* CdAlInGeSbAs$_{3}$ (P1, triclinic): GGA-PBEsol E$_{form}$ -0.13 eV per atom
* IrPt$_{2}$ (P-3m1, trigonal): r2SCAN-L density of states within about 0.2 eV of the Fermi energy 1.587 states/eV per atom, Fermi-surface average of v$_{F}$ 3.744 10⁵ m/s
* RbBrF2 (P63/mmc), +2% biaxial strain in the (0001) plane: HSE computed E$_{g}$ 4.70 eV
* La2NiZn (Fm-3m): GGA-PBEsol bulk modulus B 61 GPa
* half-Heusler TaFeSb, +0.8% (111) biaxial strain: PET-OMat-S (machine-learned potential) strain energy per atom 1.659 meV/atom, mean in-plane normal stress in the tension-positive convention 1.956 GPa
* perovskite LaNiO$_{3}$ (R-3c, rhombohedral): GGA-PBEsol magnetic moment per atom 0.05 μB/atom
* ZnScGaSe$_{3}$Te (P1, triclinic): LDA computed direct gap E$_{g}$,dir 1.724 eV
* VWS₂Te₂ (P3m1): r2SCAN+rVV10 magnetic moment per atom 0.16 μB/atom
* Mo3WIr2Cu2 (C222): vdW-DF-C09 (remark: doubtful: it includes the strain energy of another functional's geometry) E$_{form}$ 0.07 eV per atom
* Nb$_{4}$MoN$_{5}$ (Amm2, orthorhombic): MACE-MPA-0 (machine-learned potential) E$_{form}$ -0.91 eV per atom
* NaSrAlH6 (F-43m): r²SCAN unit cell dimension a 7.391 angstrom, crystallographic density D$_{x}$ 2.363 g/cm^3, mean distance to the closest neighbouring atom 1.929 angstrom
* RuIr$_{3}$ (I4/mmm, tetragonal): GGA-PBEsol phonon contribution to the basal-plane electrical resistivity at room temperature 5.287 micro-ohm cm, ρ$_{c}$ (phonon-limited, 300 K) 5.479 micro-ohm cm, electron-phonon interaction constant lambda 0.434, electron mean free path λ (300 K) 7.965 nm
* TiZn$_{2}$Si (P4/mmm, tetragonal): GGA-PBEsol Debye characteristic temperature from elastic data 498.7 K
* RbLaSeTe (R3m, rhombohedral): r²SCAN m$_{e}$* 0.63 mₑ
* AgLaPt (P4/nmm, tetragonal): r²SCAN density of states within about 0.2 eV of the Fermi energy 0.428 states/eV per atom, Drude ħω_p (rms average over x, y and z) 4.359 eV, ab-plane unscreened plasma frequency 4.489 eV, intraband plasma energy for polarisation parallel to the c axis 4.085 eV, direction-averaged ρλ 16.59 10⁻¹⁶ Ω m², basal-plane ρλ 16.31 10⁻¹⁶ Ω m²
* YTiN$_{2}$ (R-3m, rhombohedral): GGA-PBEsol (remark: without LO-TO splitting) maximum zone-center phonon frequency (no LO-TO splitting) 592 cm⁻¹
* NbVB$_{8}$ (C2/m, monoclinic): LDA+SOC density of states within about 0.2 eV of the Fermi energy 0.326 states/eV per atom
* VWTiRu (F-43m, cubic): GGA-PBEsol E$_{form}$ -0.14 eV per atom
* Fr2KBr3 (P-3m1): PET-MAD-S 1.6 (machine-learned potential) volume per atom 45.8 A^3/atom
* ordered Ta$_{0.5}$Nb$_{1.5}$PN (Cm, monoclinic): PET-OMAD-S (machine-learned potential) bulk modulus B 216 GPa
* LuTiSbO$_{6}$ (P312, trigonal): HISS computed direct gap E$_{g}$,dir 5.499 eV
* Pb2NH (P-3m1): r2SCAN+D3(BJ) density of states within about 0.2 eV of the Fermi energy 0.221 states/eV per atom, Fermi-surface average of v$_{F}$ 6.101 10⁵ m/s
* W$_{2}$Al (P6$_{3}$/mmc, hexagonal): HSE computed E$_{g}$ 0.00 eV
* MgCd₂PClI₂ (Pm), in the MgCd₂AsClI₂ lattice: EV93 direction-averaged optical dielectric constant 4.287, directionally averaged long-wavelength refractive index 2.071
* TiNiGe (P-62m, hexagonal): PBEsol+DMFT largest long-lived d-shell local moment in the paramagnetic state 0.135 Bohr magnetons, maximum short-time (τ = 0) d-shell moment 1.630 Bohr magnetons, effective mass enhancement 1.264
* SrAu5 (F-43m): GGA-PBEsol E$_{form}$ -0.41 eV per atom
* dititanium nitride (Ti$_{2}$N) (Pnnm, orthorhombic), lattice fixed to that of Hf$_{2}$N: r²SCAN lowest optical phonon frequency at Γ (imaginary shown as negative) 98.86 cm⁻¹
* RbKS (F-43m, cubic): HLE17 m$_{e}$* 0.43 mₑ
* ordered CuGaSe$_{1.5}$S$_{0.5}$ (C2, monoclinic), under an applied pressure of 2 GPa: PET-OMat-S+D3(BJ) (machine-learned potential) volume per atom 20.3 A^3/atom
* KSrSb (P4/nmm, tetragonal): HSE computed E$_{g}$ 1.79 eV
* Sc$_{3}$Al$_{2}$GaN$_{6}$ (P3m1, trigonal): HSE computed E$_{g}$ 3.94 eV
* RbMgCl3 (Pm-3m), -1% biaxial strain in the (110) plane: r2SCAN+D4 volume per atom 24.5 A^3/atom; vs experiment: unstrained RbMgCl3 (P63/mmc): volume 25.54 Å³/atom (diffraction)